| formula | symmetry | case | functional | atomic volume [Å³/atom] | experiment |
|---|---|---|---|---|---|
| ScInO3 | R32 | +2% biaxial strain in the (0001) plane | r²SCAN | 12.6 | - |
| NbO₂ | I4₁/amd | -1.5% [001] uniaxial strain | MACE-MPA-0 (machine-learned potential) | 12.7 | unstrained NbO2 (I41/a): volume = 11.68 Å³/atom (diffraction) |
| Ca2ZrSnO6 | I4/m | - | PBEsol | 12.7 | - |
| Co₂Nb | P6₄22 | under an applied pressure of 4.5 GPa | MACE-MPA-0 (machine-learned potential) | 12.9 | Co2Nb (Fd-3m) at ambient pressure: volume = 12.95 Å³/atom (diffraction) |
| Bi₂O₂Se | I4/mmm | (110) biaxial strain, ε = +0.8% | SevenNet-0 (machine-learned potential) | 19.3 | unstrained Bi2O2Se (I4/mmm): volume = 18.49 Å³/atom (diffraction) |
| ordered In₀.₇₅Ga₀.₂₅Te₀.₇₅Se₀.₂₅ | Immm | +1.6% [100] uniaxial strain | PBEsol | 27.3 | - |
| ordered Sn₁.₅Ge₁.₅N₄ | C2 | +1% [100] uniaxial strain | PBE | 13.4 | - |
| AgHgO | P4/mmm | at 2.5 GPa | PBEsol | 16.9 | - |
| MgAl2O4 spinel | Fd-3m | -0.5% biaxial strain in the (001) plane | PBEsol+D3 | 9.5 | unstrained MgAl2O4 (Fd-3m): volume = 9.42 Å³/atom (diffraction) |
| In3GaSe4 | P3m1 | - | PET-OMAD-S+D3(BJ) (machine-learned potential) | 26.3 | - |
| Ge2BiGaTe5 | P3m1 | - | r2SCAN+rVV10 | 29.1 | - |
| FeAl | Pm-3m | -2% uniaxial strain along [001] | MACE-MPA-0 (machine-learned potential) | 11.6 | unstrained FeAl (Pm-3m): volume = 12.32 Å³/atom (diffraction) |
| ordered Ba₀.₅Sr₀.₅TiO₃ | P4/mmm | under an applied pressure of 3 GPa | rigid-ion Morse (force field) | 12.2 | - |
| ordered Sn₀.₇₅Si₁.₂₅C | P3m1 | - | PBE | 16.7 | - |
| SrMnCoAs2 | I-4m2 | - | PBEsol | 17.9 | - |
| ordered In₀.₅Ga₀.₅N | P4̄m2 | +4.5% [001] uniaxial strain | LDA | 13.1 | - |